Simulation summary

Crystal, Space group, System, experiment, Functional, V/N [Å³ per atom]
ordered Cd0.2Hg0.4Zn0.4Te, No. 160, -, -, DFT-PBEsol, 31.7
K2GaH5, No. 123, -, -, MS2, 15.3
3R-CuInO2, -, under uniaxial strain of +1.5% in the [11-20] direction, unstrained CuInO2 (R-3m): volume 13.60 Å³/atom (diffraction), PBEsol+D3, 13.7
SrMg2H6, No. 123, -, -, DFT-PBEsol, 12.5